Computed values

At the DFT (r2SCAN) level, PdCuAsO (space group P4/nmm) shows a lattice constant a of 3.917 Å, a unit cell dimension c of 8.606 Å, a volumetric mass density of 6.561 g/cm³, an average nearest-neighbor distance ⟨dNN⟩ of 2.227 Å, a d_min(O–first shell) of 1.982 Å and a largest O–ligand distance in the first coordination shell of 1.982 Å.
At the DFT (PBEsol) level, Ga3PAs2 (space group Immm) shows a ΔEf of -0.05 eV per atom.
At the rev-vdW-DF2 level, TiSe2 (space group Pa-3) shows an average DOS within approximately ±0.4 eV of the Fermi level of 0.977 states/eV per atom, an isotropic shear modulus μ (Hill approximation) of 32.32 GPa, an aggregate Young's modulus Y (VRH) of 86.56 GPa, a ΔE vs. 1T structure of 291.5 meV per atom, a Poisson's ratio (Voigt–Reuss–Hill average) of 0.339 and an aggregate compressional wave velocity VP of 4.922 km s⁻¹.
At the B1WC level, Mo2RuTe4 (space group P-1) shows a calculated bandgap energy of 0.75 eV.
At the HSE06+D3(BJ) level, C5H5Br2N (space group Pca2_1) (at p = 1.5 GPa) shows a volume per atom of 11.9 Å3/atom. Measurements on C5H5Br2N (Pca21) at ambient pressure find a volume of 13.58 Å³/atom (297 K, diffraction).
At the DFT (r2SCAN) level, Ir8Ni (space group I4/mmm) (at 10 GPa) shows a ΔV/V0 of -2.588 %.
At the DFT (LDA) level, VO2 (space group P2_1/c) shows an average DOS within approximately ±0.4 eV of the Fermi level of 0.538 states/eV per atom, a spin polarization near EF of 57.28 % and a maximum atom-resolved spin moment of 0.784 Bohr magnetons.
According to GFN1-xTB (tight binding), GeSiC (space group Ima2) (at p = 3 GPa) has an average DOS within approximately ±0.2 eV of the Fermi level of 0.385 states/eV per atom.
At the DFT (r2SCAN) level, Nb2MoCu (space group P4/mmm) shows a volumetric mass density of 9.029 g/cm³, an average nearest-neighbor distance ⟨dNN⟩ of 2.743 Å, a lattice constant a of 3.256 Å, a unit cell dimension c of 5.989 Å and an avg. NN distance at the Cu site (8 neighbors) of 2.739 Å.
At the DFT (r2SCAN) level, Na2MnSiSe4 (space group P-4) (+1% equibiaxial strain in (100)) shows a volume per atom of 26.8 Å3/atom.
According to rev-vdW-DF2, C18H10Cl2Bi2 (space group P2_1/c) has a calculated bandgap energy of 2.64 eV.
At the HSE06+D3 level, NiAs-type MgTe (space group P63/mmc) shows a volumetric mass density of 4.945 g/cm³, an average nearest-neighbor distance ⟨dNN⟩ of 2.944 Å, a lattice constant a of 4.168 Å and a shortest Mg nearest-neighbor distance of 2.944 Å. In experiments on MgTe (wurtzite, P63mc), the density is 3.85 g/cm³.
At the HLE16 level, LiLa2RuO6 (space group C2/m) shows a maximum atom-resolved spin moment of 2.067 Bohr magnetons. When LiLa2RuO6 (P21/c) is measured, the ordered moment is 2.2 μB (powder, for Ru, neutron diffraction).
According to MACE-MPA-0 (machine-learned potential), Ag2Te2O7 (space group Imma) has a volume per atom of 13.5 Å3/atom.
At the r2SCAN+D3(BJ) level, C24H16F4I2N2 (space group P-1) (+1.2% strain applied along the [010] axis) shows a calculated bandgap energy of 3.39 eV.
At the PET-OMat-S (machine-learned potential) level, Mn2V3AlS8 (space group R-3m) (remark: without LO-TO splitting) shows a top zone-centre optical mode of 360 1/cm.
At the RPA@r2SCAN level, CaTiO3 (space group P4/mbm) shows a ΔEf of -3.35 eV per atom. In the lab, CaTiO3 (Pnma) shows a formation enthalpy of -397.4 kcal/mol.
At the DFT (r2SCAN) level, Zr2HfPdSi4 (space group Pm) (+2.4% strain applied along the [100] axis) shows a largest Zr–ligand distance in the first coordination shell of 3.083 Å and a mean lateral strain ε_lat of -1.057 %.
According to DFT (LDA), LiGaS2 (space group I-42d) has a volume per atom of 19.3 Å3/atom. Measurements on LiGaS2 (Pna21) find a volume of 19.90 Å³/atom (diffraction).
At the HSEsol level, CdAs2 (space group I4_122) (+0.8% equibiaxial strain in (100)) shows a calculated bandgap energy of 0.80 eV. In experiments on unstrained CdAs2 (I4122), the band gap is 1.0 eV (298 K).
At the DFT (PBEsol) level, Hf4TiNbN6 (space group P3m1) shows a calculated bandgap energy of 0.00 eV.
At the rVV10 level, C4H6N4O3Se2 (space group P-1) (at p = 2 GPa) shows a CBM effective mass of 2.11 m_e.
At the DFT (PBEsol) level, Ta2TiSi2C5 (space group P3m1) (at p = 10 GPa) shows an average DOS within approximately ±0.2 eV of the Fermi level of 0.381 states/eV per atom.
According to WC, Au5In2Sn2 (space group P-3m1) (at p = 1 GPa) (remark: doubtful) has an average DOS within approximately ±0.2 eV of the Fermi level of 0.329 states/eV per atom.